Calculated properties

## CHCuN7 (#19)
r2SCAN+rVV10 results
cell volume per atom: 11.8 Å3/atom
observed: volume = 12.15 Å³/atom (173 K, diffraction)